Simulation summary

Task: estimate the PBEsol+DMFT result for GaMn4Ge3 [R3, no. 146].
Answer: largest screened d-shell local moment in the paramagnetic phase 1.447 μ_B, maximum equal-time d-shell moment 2.380 μ_B and quasiparticle mass enhancement 3.113

Q: What does rigid-ion Morse (force field) give for SnZrSr2O6 [P21/c, no. 14] (remark: without LO-TO splitting)?
A: The highest optical phonon frequency at Γ is 890 cm^-1.

When SbAs (R-3m) is measured, the volume is 25.35 Å³/atom (diffraction).
Q: What does rev-vdW-DF2 give for SbAs [Pmma, no. 51] (ordered Pmma structure with 67% unlike-atom pairs)?
A: The V/N is 26 A^3/atom.

Task: estimate the PET-MAD-S 1.6 (machine-learned potential) result for Sn2YLaSb2O12 [P31m, no. 157] ((0001)-plane biaxial strain: +2.25%).
Answer: V/N 14 A^3/atom

Q: What does r2SCAN give for VTl2I5Br [I4mm, no. 107]?
A: The V/N is 37 A^3/atom.

Task: estimate the r2SCAN result for monoclinic NbAlO4 ([100]–[010] shear strain: +1.5%) (remark: doubtful).
Answer: m_e* 1.36 m0

Task: estimate the OFR2 result for MnPd8 [I4/mmm, no. 139] (antiferromagnetic order between adjacent (101) planes).
Answer: net spin moment 0.0 Bohr magnetons per atom

Q: What does rVV10 give for Pt3VS8 [C2/m, no. 12]?
A: The D(E) averaged from about 0.4 eV below to about 0.4 eV above E_F is 0.353 states/eV per atom, the degree of spin polarisation around E_F is 64.19 % and the largest on-site spin moment is 1.182 μ_B.

Q: What does WC give for FeCSi [C2/m] (spins alternating (010) planes)?
A: The net spin moment is 0.0 Bohr magnetons per atom.

Task: estimate the PBEsol result for double perovskite YBa2SbO6 [Fm-3m, no. 225] ([110]–[001] shear strain: +6.75%).
Answer: m_e* 0.41 m0

In the lab, BiBaO3 (C2/m) shows a volume of 16.51 Å³/atom (diffraction).
Task: estimate the OFR2 result for BiBaO3 [Pm-3m, no. 221].
Answer: V/N 17 A^3/atom

Q: What does PBEsol give for cubic perovskite FeSrO3 [Pm-3m, no. 221] (120° spin spiral)?
A: The avg. NN distance r_NN is 2.055 angstrom.

Task: estimate the PET-OMat-S (machine-learned potential) result for AuNi4Pt5 [P4/mmm, no. 123].
Answer: heat of formation -0.1 eV/atom

Task: estimate the PBEsol result for Ba3FeRuO8 [R3m].
Answer: V/N 16 A^3/atom

As measured, unstrained VPt3 (I4/mmm) has a volume of 14.36 Å³/atom (diffraction).
Task: estimate the r2SCAN result for D022 VPt3 [I4/mmm] (+0.75% biaxial strain in the (100) plane).
Answer: V/N 15 A^3/atom

Task: estimate the rev-vdW-DF2 result for SbNO2H6 [Cmmm, no. 65].
Answer: V/N 11 A^3/atom